starkeyite (MgSO4·4H2O): calculated and measured properties

Formation energy: measured: -595.5 kcal/mol for MgSO4(H2O)4, or -1.435 eV/atom (formation enthalpy); -2496.6 kJ/mol for MgSO4(H2O)4, or -1.4375 eV/atom (formation enthalpy, starkeyite, 298 K); -2495.3 kJ/mol for MgSO4(H2O)4, or -1.4368 eV/atom (formation enthalpy, 298 K); -596.7 kcal/mol for MgSO4(H2O)4, or -1.438 eV/atom (formation enthalpy, 298 K) | calculated: r2SCAN+rVV10 -1.455 eV/atom
Volume: measured: 8.84 Å³/atom (diffraction) | calculated: r2SCAN+rVV10 8.46 Å³/atom
Density: measured: 2.0071 g/cm³ (leonhardtite, X-ray density); 2.007 g/cm³ (starkeyite, calculated from X-ray cell); 2.01 g/cm³ (leonhardtite (starkeyite)) | calculated: r2SCAN+rVV10 2.1 g/cm³